Ag2Cu2Al3 (R3m, No. 160), neutral vacancy on the Ag sublattice (next to 9 Ag and 3 Cu), 28-atom simulation cell, with respect to the elemental phases by LDA (remark: doubtful: it includes the strain energy of another functional's geometry) → formation energy 1.2 eV
Ge2Bi2Te5 (P1, No. 1), Br dopant on a Te site (site 10 of 10), 1/20 substitution by vdW-DF3-opt2 (remark: doubtful: it includes the strain energy of another functional's geometry) → substitution energy -0.7 eV
Ga6SbAs5 (P31m, No. 157), neutral vacancy on the As sublattice (site 1 of 2), supercell of 36 atoms by LDA (remark: doubtful) → net spin moment of the cell 0.000 μB, largest spin moment on one atom 0.000 μB
β-Ta2N by HSE06 (remark: doubtful: it includes the strain energy of another functional's geometry) → formation energy -1.0 eV per atom; vs measured: formation enthalpy = -270.7 kJ/mol (298.15 K, combustion bomb calorimetry)
Ba2HgO2Br2 (C2/m, No. 12), (010) facet, t_film = 8.5 Å by r2SCAN → surface energy 0.5 J/m²
BaCuBiAs (P4/nmm, No. 129), (100) facet, t_film = 4.4 Å by LDA (remark: doubtful) → density of states within about 0.2 eV of the Fermi level 0.401 states/eV per atom
K2Ti2O5 (C2/m), N substituting for O (next to 1 Ti), 1 in 20 by RS-DDH → theoretical gap between filled and empty levels 3.559 eV, net spin moment of the cell 1 μB, largest spin moment on one atom 0.572 μB
Sc3Au2Ga4 (C2/m, No. 12), Si dopant on a Ga site (next to 1 Au and 2 Ga), 1/16 substitution by SevenNet-l3i5 (machine-learned potential) → substitution energy -0.2 eV
CoCuSn6 (R-3, No. 148), (10-10) facet, t_film = 5.3 Å by BEEF-vdW → work function 4.6 eV
Sc5TiAs6 (C2/m, No. 12), neutral interstitial As, 36-atom simulation cell, with respect to the elemental phases by LDA (remark: doubtful: it includes the strain energy of another functional's geometry) → formation energy 3.0 eV
Sc3Zn2Ga (P-3m1), neutral N interstitial, 36-atom cell by optPBE-vdW → density of states within about 0.4 eV of the Fermi level 0.702 states/eV per atom
Ca3Ir2B (C2/c) by LDA → density of states within about 0.4 eV of the Fermi level 0.455 states/eV per atom